Computed values

Ag2MgInF7 (Imma) by HSE06 => calculated direct gap Eg^dir 3.47 eV, calculated band gap with SOC 3.38 eV
IrClF4 (P21) by HSE06 => calculated direct gap Eg^dir 1.60 eV
Tl3LaY2S6 (C2/m) by r²SCAN+rVV10 => calculated direct gap Eg^dir 2.27 eV, calculated band gap with SOC 1.81 eV
BaSrF4 (R-3m) by r²SCAN => calculated direct gap Eg^dir 7.40 eV
w-boron nitride (P6_3mc) by GW (G0W0@r²SCAN) => calculated direct gap Eg^dir 10.82 eV, VBM quasiparticle weight Z 0.84, quasiparticle renormalization factor Z at the CBM 0.86 [experiment: BN (hexagonal (layered), P63/mmc): smallest direct gap 6.42 eV (film, 300 K, photocurrent excitation spectroscopy)]
Cs10Te4Se (I4/m) by r²SCAN+rVV10 => calculated direct gap Eg^dir 2.13 eV, calculated band gap with SOC 1.94 eV
kagome-staircase manganese orthovanadate by HSE06 => calculated direct gap Eg^dir 3.06 eV
C4H6N14Ni (P-1) by HSE06 => calculated direct gap Eg^dir 4.42 eV
KNa2CoO4 (I-42m) by HSE06 => calculated direct gap Eg^dir 2.35 eV
K3Cd2ZnF9 (P-3m1) by HSE06 => calculated direct gap Eg^dir 5.81 eV, calculated band gap with SOC 5.40 eV
Cs2CuCdBr6 (I4/mmm) by r²SCAN+U+rVV10 => calculated direct gap Eg^dir 0.87 eV
CsInSiO4 (Imm2) by HSE06 => calculated direct gap Eg^dir 4.51 eV, calculated band gap with SOC 4.46 eV